formula & symmetry & method & result & lab value \\
\hline
NbFeSb & F-43m & r2SCAN & C44 71.72 GPa; VRH Poisson's ratio 0.288; polycrystalline P-wave velocity 5.874 km/s; polycrystalline shear wave velocity 3.205 km/s; ΘD (elastic) 411.3 K & Debye temperature = 375 K (polycrystal, calorimetric, C/T vs T² fit below 11 K) \\
InGaAl2Sb4 & P-4m2, No. 115 & PET-OMAD-S+D3(BJ) (machine-learned potential) & C44 33.24 GPa & - \\